Simulation summary

crystal, symmetry, system, functional, remark, result, measured
hexagonal Y2O3, P-3m1, "+2.4% biaxial strain in the (0001) plane, other dimensions held", r²SCAN, without LO-TO splitting, highest phonon wavenumber at q = 0 (without LO–TO splitting) 467 1/cm, "unstrained Y2O3 (Ia-3): highest zone-centre phonon = 592 cm⁻¹ (powder, Raman)"
CoPtNi2N, P4/mmm, -, PBEsol, not the ground state, mean density of states in a window of roughly ±0.4 eV centred on E_F 1.410 states/eV per atom; maximum local spin moment 1.271 μB, -
Cu2V3, I4/mmm, -, N12, -, average volume per atom 12.5 Å³/atom, -
CuMoTi, P4/nmm, -, SCAN, doubtful: it includes the strain energy of another functional's geometry, formation energy from the elements -0.19 eV per atom, -
Ge3As4, Fd-3m, -, PET-OMat-S (machine-learned potential), -, B_0 56 GPa, -
stannite CdCu2GeS4, -, -, PBEsol, -, stiffness matrix element C13 67.11 GPa; stiffness matrix element C33 99.49 GPa; stiffness matrix element C44 40.06 GPa; Poisson's ratio from the Hill-averaged bulk and shear moduli 0.336; longitudinal wave speed c_L in a polycrystal 5.038 km/s; shear sound speed (polycrystalline) 2.503 km/s, -
IrGe2, Pnnm, -, LDA, -, formation energy from the elements -0.21 eV per atom, -
KTl2AlF6, Fm-3m, -, r²SCAN, -, directionally averaged hole effective mass (harmonic mean) 1.180 m_0, -